{"formula": "CdAlSbSe", "sg": "R3m", "case": "-2% biaxial strain in the (0001) plane", "xc": "optB88-vdW", "remark": "without LO-TO splitting", "top optical phonon [cm-1]": 336}
{"formula": "3C-SiC", "sg": "F-43m", "case": "+1% biaxial strain in the (111) plane", "xc": "GFN1-xTB (tight binding)", "remark": "without LO-TO splitting", "top optical phonon [cm-1]": 681, "observed": "unstrained SiC (3C (zinc blende), F-43m): highest zone-centre phonon = 797.5 cm⁻¹ (292 K, FTIR reflectance)"}
{"formula": "NiAs-type TiS", "case": "-3.6% uniaxial strain along [1-100], other dimensions held", "xc": "PBEsol", "remark": "without LO-TO splitting", "top optical phonon [cm-1]": 380}
{"formula": "CuBr3", "sg": "R-3m", "case": "on the lattice of AgBr3", "xc": "r2SCAN", "remark": "without LO-TO splitting", "top optical phonon [cm-1]": 146}
{"formula": "BaAuZn₂", "sg": "R3m", "xc": "PET-OMAD-S (machine-learned potential)", "remark": "without LO-TO splitting", "top optical phonon [cm-1]": 183}
{"formula": "Cu₂CdZrS₂Se₂", "sg": "Fmm2", "xc": "r2SCAN", "remark": "without LO-TO splitting", "top optical phonon [cm-1]": 357}
{"formula": "CaLiSn", "sg": "I4/mmm", "xc": "r2SCAN", "remark": "without LO-TO splitting", "top optical phonon [cm-1]": 393}
{"formula": "Mg2La2Cu2Si3Ge", "sg": "C2", "case": "on the lattice of Mg2La2Ag2Si3Ge", "xc": "r2SCAN", "remark": "without LO-TO splitting", "top optical phonon [cm-1]": 346}
{"formula": "YCo₃B₂", "sg": "P6/mmm", "case": "at 10 GPa", "xc": "PET-OMat-S (machine-learned potential)", "remark": "without LO-TO splitting", "top optical phonon [cm-1]": 651}
{"formula": "Al2SiTe", "sg": "I-42d", "case": "+0.75% shear strain between [001] and [100]", "xc": "r2SCAN", "remark": "without LO-TO splitting", "top optical phonon [cm-1]": 470}
{"formula": "PbCdO₂", "sg": "Pnma", "case": "at 8 GPa", "xc": "r2SCAN", "remark": "without LO-TO splitting", "top optical phonon [cm-1]": 532}
{"formula": "PbZn₃SSe₃", "sg": "P3m1", "case": "on the lattice of CdZn3SSe3", "xc": "HSE06", "remark": "without LO-TO splitting", "top optical phonon [cm-1]": 327}